First-principles data

Crystal  Symmetry  System  Theory  Result  observed
GeAs4S8  F-43m, cubic  (100) facet  band alignment in G0W0 (on r²SCAN's bands)  IP (G0W0, most stable surface) 6.07 eV; electron affinity χ at the G_0W_0 level 4.59 eV  -
Ni2CuP2  Cmcm, orthorhombic  -  r²SCAN  density 6.22 g/cm^3; formation energy with respect to competing phases 101 meV/atom; cohesive energy per atom 4.29 eV/atom; electronic DOS g(E_F) 0.46 per eV per atom  -
GaSi3C3N  Pm  -  r²SCAN  density 4.03 g/cm^3; formation energy with respect to competing phases 48 meV/atom; cohesive energy per atom 5.96 eV/atom  -
Ti2CS2  P-3m1, trigonal  (0001) facet  r²SCAN  surface energy σ 0.04 J/m^2  -
Ga4Ir5SiO20  Cmmm, orthorhombic  -  r²SCAN  density 8.61 g/cm^3; formation energy with respect to competing phases 65 meV/atom; cohesive energy per atom 5.03 eV/atom; electronic DOS g(E_F) 0.08 per eV per atom  -
HgCd2SiO5  P4/nmm, tetragonal  sodium-on-cadmium substitution  the study of a defect (r²SCAN, against HSE06's band edges, with one trapped carrier's self-interaction removed)  dopant defect formation energy with E_F at the centre of the gap 0.95 eV  -
Pt5Ga3  Pbam, orthorhombic  -  r²SCAN  density 16.52 g/cm^3; formation energy with respect to competing phases 21 meV/atom; cohesive energy per atom 5.21 eV/atom; electronic DOS g(E_F) 0.29 per eV per atom  -
Mg3(SO4)2(SeO4)  Cmcm, orthorhombic  -  a hybrid's calculation of manganese's light (HSE06 ΔSCF on r²SCAN+U's structure, scaled to measurement)  photon energy of Mn(II) emission 1.77 eV  -
Ca4ThGe3  P-31m, trigonal  (10-10) facet  r²SCAN  surface energy σ 0.91 J/m^2  -
triiron nitride  C2221, orthorhombic  -  r²SCAN  largest atomic magnetic moment 2.55 μ_B; saturation magnetization 0.00 T; magnitude of the spin polarisation of the Fermi-level density of states 0.00 %; min(E_non-FM) − E_FM -28 meV per magnetic atom  Fe3N (P6322): ordered moment 2 μB (powder, for Fe, SQUID magnetometry); Fe3N (ε, P6322): saturation magnetisation 1.407 T (298 K)
Ta6V13WS38  P-3, trigonal  -  r²SCAN  cell volume per atom 19.3 A^3/atom  -
YNi4Si  Cmmm, orthorhombic  -  r²SCAN  G 79 GPa; elastic modulus 205 GPa  -
LaHfTaW2MoS10  P21/m, monoclinic  (010) facet  HSE06, as a correction to r²SCAN+rVV10  HSE06 ionization potential of the most stable surface 2.75 eV; E_vac − E_C (HSE06) 1.62 eV  -
Zr5TiN4  Cm  -  r²SCAN  G 98 GPa; elastic modulus 250 GPa  -
MgCdO2  R-3m, rhombohedral  -  r²SCAN  calculated direct gap E_g^dir 2.50 eV  -
K2MgBeP2  Ibam, orthorhombic  -  r²SCAN  ΔH_f -0.62 eV/atom  -